DFT results

Within HSE, spinel LiCrGeO4 (Imma) is found to have a cell volume per atom of 10 Å^3/atom.
Within r²SCAN, CsSc5Se8 (C2/m) is found to have a cell volume per atom of 26 Å^3/atom.
Within r²SCAN, Na3BiO3 (I-43m) is found to have a cell volume per atom of 16 Å^3/atom.
chalcopyrite copper aluminum disulfide (I-42d) was studied in r²SCAN, where its cell volume per atom equals 18 Å^3/atom. In the lab, CuAlS2 (I-42d) shows a volume of 18.57 Å³/atom (diffraction).